First-principles data

| compound | symmetry | system | theory | remark | result | experiment |
|---|---|---|---|---|---|---|
| PbSSeZn | Pmm2 | - | MACE-MPA-0 (machine-learned potential) | - | lowest optical phonon at the zone centre (negative if imaginary) 44.64 cm⁻¹ | - |
| CdPSbSn | R3m | - | PET-OMat-S (machine-learned potential) | - | lowest optical phonon at the zone centre (negative if imaginary) 41.87 cm⁻¹ | - |
| HfN6Zr5 | P-6m2 | - | PET-OMat-S (machine-learned potential) | - | lowest optical phonon at the zone centre (negative if imaginary) 69.03 cm⁻¹ | - |
| MoS2Se2W | P-6m2 | (0001)-plane biaxial strain: -3% | PBE+D3(BJ) | - | lowest optical phonon at the zone centre (negative if imaginary) 35.30 cm⁻¹ | - |
| CoFe2Ni2 | R-3m | - | MEAM (force field) | - | lowest optical phonon at the zone centre (negative if imaginary) 79.08 cm⁻¹ | - |
| sulvanite Cu3NbS4 | P-43m | -1% uniaxial strain along [001] | DFT-r2SCAN | - | lowest optical phonon at the zone centre (negative if imaginary) 57.26 cm⁻¹ | - |
| B20 ruthenium monosilicide | - | uniaxially strained by -3% along [111] | PET-OMat-S (machine-learned potential) | - | lowest optical phonon at the zone centre (negative if imaginary) 125.7 cm⁻¹ | - |
| CdHg3STe3 | Pmm2 | +0.75% uniaxial strain along [100] | DFT-PBE | - | lowest optical phonon at the zone centre (negative if imaginary) 15.20 cm⁻¹ | - |
| CGe2Si | P-4m2 | - | PET-MAD-S 1.6 (machine-learned potential) | - | lowest optical phonon at the zone centre (negative if imaginary) 144.6 cm⁻¹ | - |
| barium titanate | Pm-3m | in the unit cell of SrTiO3 | vdW-DF-cx | - | lowest optical phonon at the zone centre (negative if imaginary) 109.9 cm⁻¹ | - |
| h-scandium nitride | - | - | DFT-PBE | doubtful | lowest optical phonon at the zone centre (negative if imaginary) 230.3 cm⁻¹; mean electronic relative permittivity 7.877; long-wavelength refractive index (mean over directions) 2.807 | ScN (Fm-3m): electronic permittivity 8.3 (film, spectroscopic ellipsometry), refractive index 2.46 |
| AsGaPTl | R3m | in the unit cell of InGaPAs | PET-OMAD-S (machine-learned potential) | - | lowest optical phonon at the zone centre (negative if imaginary) 38.13 cm⁻¹ | - |
| alpha-cristobalite germanium dioxide | - | - | DFT-PBEsol | - | lowest optical phonon at the zone centre (negative if imaginary) 71.29 cm⁻¹; mean electronic relative permittivity 2.960; long-wavelength refractive index (mean over directions) 1.720; birefringence (extraordinary less ordinary index) -0.008 | GeO2 (P42/mnm): electronic permittivity 4.4 (along c); GeO2 (hexagonal, P3121): size of the birefringence 0.04; GeO2 (quartz, P3121): refractive index 1.735 |
| ordered Ga0.5Al0.5P | P3m1 | external pressure of 1.5 GPa | SevenNet-l3i5+D3(BJ) (machine-learned potential) | - | lowest optical phonon at the zone centre (negative if imaginary) 94.13 cm⁻¹ | - |
| SSeTa | P-6m2 | - | PBE+D3(BJ) | - | lowest optical phonon at the zone centre (negative if imaginary) 19.72 cm⁻¹ | - |
| B20 iron monosilicide | - | - | SevenNet-l3i5 (machine-learned potential) | - | lowest optical phonon at the zone centre (negative if imaginary) 139.0 cm⁻¹ | - |